1. rock-salt PbSe: HSE06 calculated smallest direct gap 0.810 eV; vs measured: smallest direct gap = 0.29 eV (rocksalt, 300 K)
2. FePtPd6 (Cmcm): PBE volume 15 Å³/atom
3. PdCuAl2 (P-3m1): PBEsol volume 16 Å³/atom
4. MnV3 (Cmmm): r2SCAN density of states within about 0.2 eV of the Fermi level 0.928 states/eV per atom
5. Al4P3As (Amm2): PBEsol+D3(BJ) energy of formation -0.5 eV/atom
6. Al4RhCo3 (Im-3m), -1.5% biaxial strain in the (110) plane: PBEsol density of states within about 0.2 eV of the Fermi level 0.396 states/eV per atom
7. HgCe3 (I4/mmm): PBEsol calculated band gap 0.0 eV
8. 15R-SiC (R3m), -0.5% uniaxial strain along [0001]: GFN1-xTB (tight binding) volume 11 Å³/atom; vs measured: unstrained SiC (P3m1): volume = 10.35 Å³/atom (diffraction)
9. B1 ZnO: LDA volume 9 Å³/atom; vs measured: ZnO (P63mc): volume = 11.90 Å³/atom (298 K, diffraction)
10. Ti2NiMgO6 (R3), +1% biaxial strain in the (0001) plane: PBEsol+U net moment 0.2 μB/atom
11. Ge3Si3N8 (R-3m), -1.2% uniaxial strain along [0001]: HSE06@PBE calculated smallest direct gap 4.120 eV
12. alpha-quartz SiO2 (P3221), +2% biaxial strain in the (0001) plane: PBEsol volume 13 Å³/atom; vs measured: unstrained SiO2 (P3121): volume = 12.58 Å³/atom (diffraction)
13. Ru3Sb (Pm-3m): SevenNet-l3i5 (machine-learned potential) bulk modulus 254 GPa
14. Fe2MnSr2O6 (C2/m): r2SCAN net moment 1.2 μB/atom
15. In4Se3S (P3m1): r2SCAN+D3(BJ) mean distance to the nearest neighbour 2.614 Å, lattice constant a 3.984 Å, lattice constant c 16.79 Å, mean distance from the In site to its 4 nearest neighbours 2.657 Å
16. PbZr2Sr3O9 (P4/mmm): PBE hole mass (harmonic mean over directions) 1.378 m_e
17. tetragonal W5Si3, +2% uniaxial strain along [001], other dimensions held: PBEsol density of states within about 0.4 eV of the Fermi level 0.584 states/eV per atom, energy relative to the unstrained cell 7.211 meV/atom, uniaxial stress, positive in tension 7.900 GPa
18. Ag2Na (Fd-3m): revPBE density of states within about 0.2 eV of the Fermi level 0.288 states/eV per atom
19. WMo2TiTe8 (Pmm2): rev-vdW-DF2 density of states within about 0.4 eV of the Fermi level 0.416 states/eV per atom
20. hexagonal VBaSe3 (P6_3/mmc), +2% biaxial strain in the (0001) plane: PET-OMat-S (machine-learned potential) volume 26 Å³/atom; vs measured: unstrained VBaSe3 (P63/mmc): volume = 24.87 Å³/atom (diffraction)
21. PdCrOSe (Cm): PET-OMat-S (machine-learned potential) (remark: doubtful: it relaxed to a cell whose proportions differ from the given one's by over 8%) volume 16 Å³/atom
22. GaEu3O (Pm-3m), +1.5% uniaxial strain along [111]: PBE largest spin moment on one atom 6.595 μB, energy relative to the unstrained cell 1.115 meV/atom, uniaxial stress, positive in tension 1.081 GPa
23. TaWS3Se (P3m1): WC calculated band gap 0.0 eV
24. Nd4PbSrO8 (Amm2), +3% biaxial strain in the (010) plane: PET-OMat-S (machine-learned potential) energy relative to the unstrained cell 18.25 meV/atom, mean in-plane stress, positive in tension 5.327 GPa